First-principles data

Calculations on monoclinic ordered Ge0.375Si0.625 (space group Cm) with SevenNet-l3i5 (machine-learned potential) yield a mean atomic volume of 21.5 Å3/atom.
With PBEsol, we obtain for rocksalt strontium sulphide (space group Fm-3m) a mean atomic volume of 26.7 Å3/atom. In the lab, it shows a volume of 27.27 Å³/atom (diffraction).
Calculations on HfMoSi (space group Pnma) with PET-OMat-S (machine-learned potential) yield a mean atomic volume of 16.6 Å3/atom.
With PBE, we obtain for tetragonal Ca2As (space group I4/mmm) a mean atomic volume of 27.7 Å3/atom.
With SevenNet-0 (machine-learned potential), we obtain for monoclinic RhCo (space group C2/m) a mean atomic volume of 12.6 Å3/atom.
Calculations on cubic Ca6Ge2SO (space group Fm-3m) with SevenNet-0 (machine-learned potential) yield a mean atomic volume of 24.8 Å3/atom.
Calculations on monoclinic VSnS3Se (space group Cm) with PBE+D3(BJ) yield a mean atomic volume of 20.6 Å3/atom.
With PET-MAD-S 1.6 (machine-learned potential), we obtain for monoclinic YIn2AlN4 (space group Cm) a mean atomic volume of 12.0 Å3/atom.